With hybrid DFT (HSE06), we obtain for Si4Ge3C (Cm) a volume of 18 Å3/atom. With DFT (r2SCAN), we obtain for the barium yttrium oxide Ba$_3$Y$_4$O$_9$ (R3) a volume of 17 Å3/atom. With PET-OMat-S (machine-learned potential), we obtain for IrPdCuGa intermetallic (F$\bar{4}$3m) a volume of 14 Å3/atom. With DFT (PBEsol), we obtain for LiZrNO (P-6m2) a volume of 12 Å3/atom. Calculations on Zn$_5$S$_3$Se$_2$ (I$\bar{4}$m2) with Stillinger-Weber (force field) yield a volume of 21 Å3/atom. With hybrid DFT (HSE06), we obtain for B2 VRu (Pm-3m) (+1.5% uniaxial strain along [111]) a volume of 13 Å3/atom. Measurements on unstrained VRu (Pm-3m) find a volume of 13.37 Å³/atom (diffraction). Calculations on Mg$_3$Y$_3$Zn$_2$Al intermetallic (P$\bar{6}$2m) with DFT (LDA) yield a volume of 22 Å3/atom. With r2SCAN+SOC, we obtain for V4Mo (R-3m) (at 4 GPa) a volume of 13 Å3/atom. Calculations on Zr3PdPt2Zn3In3 (Imm2) with DFT (PBEsol) yield a volume of 17 Å3/atom. Calculations on PdPt5Cu2 (I4/mmm) with DFT (PBEsol) yield a volume of 14 Å3/atom. With PET-OMat-S (machine-learned potential), we obtain for the lithium scandium carbide LiScC (F$\bar{4}$3m) (+2% uniaxial strain along [111]) a volume of 13 Å3/atom. With r2SCAN+rVV10+SOC, we obtain for the rubidium sodium thallium iodide Rb$_2$NaTlI$_4$ (P2/m) a volume of 43 Å3/atom.